Simulation summary

| Formula | Space group | Case | Theory | Result | lab value |
|---|---|---|---|---|---|
| V3CuN | Pm-3m | on the lattice of Co3CuN | LAK | density of states within about 0.2 eV of the Fermi level 0.866 states/eV per atom | - |
| tetragonal Cu1 Ga1 Mg1 | I4mm, No. 107 | - | HSE06 | density of states within about 0.2 eV of the Fermi level 0.253 states/eV per atom; mean Fermi velocity 11.53 10⁵ m/s | - |
| α-bismuth | - | - | HSE06 | density of states within about 0.2 eV of the Fermi level 0.052 states/eV per atom | - |
| L10 CoPt | - | -1.2% uniaxial strain along [110] | GGA-PBEsol | density of states within about 0.2 eV of the Fermi level 1.077 states/eV per atom; mean Fermi velocity 4.011 10⁵ m/s; spin polarisation near the Fermi level -60.93 %; largest spin moment on one atom 1.859 μB; energy relative to the unstrained cell 1.340 meV/atom; uniaxial stress, positive in tension -2.757 GPa | CoPt (P4/mmm): ordered moment = 1.7 μB (for Co, on a powder) |
| 1T-HfTe2 | P-3m1 | at 1 GPa | rVV10 | density of states within about 0.2 eV of the Fermi level 0.280 states/eV per atom; mean Fermi velocity 4.164 10⁵ m/s | - |
| trigonal As1 Ga2 In1 N2 | P3m1, No. 156 | at 15 GPa | LDA | density of states within about 0.2 eV of the Fermi level 0.092 states/eV per atom | - |
| Hf6Ga2C | P4/mmm | - | HSE12s | density of states within about 0.2 eV of the Fermi level 0.694 states/eV per atom | - |
| hexagonal Al3 Rh1 Sn2 Y3 | P-62m, No. 189 | - | HSE06 | density of states within about 0.2 eV of the Fermi level 0.210 states/eV per atom; shear modulus (Hill average) 61.30 GPa; Young's modulus (Hill average) 148.8 GPa; elastic constant C11 142.6 GPa; elastic constant C12 46.39 GPa; elastic constant C13 58.98 GPa | - |
| monoclinic Hg3 K6 O1 | C2/m, No. 12 | at 1 GPa | LDA (VWN) | density of states within about 0.2 eV of the Fermi level 0.543 states/eV per atom | - |
| hexagonal Ag1 Al3 Ga2 Mg3 | P-62m, No. 189 | - | HSE06 | density of states within about 0.2 eV of the Fermi level 0.302 states/eV per atom | - |
| tetragonal Ag1 Al2 Sc3 | P4/mmm, No. 123 | on the lattice of Sc3CuAl2 | HISS | density of states within about 0.2 eV of the Fermi level 0.435 states/eV per atom | - |
| cubic Cu4 In1 Sc1 | F-43m, No. 216 | +2.4% uniaxial strain along [001], other dimensions held | WC | density of states within about 0.2 eV of the Fermi level 0.120 states/eV per atom | - |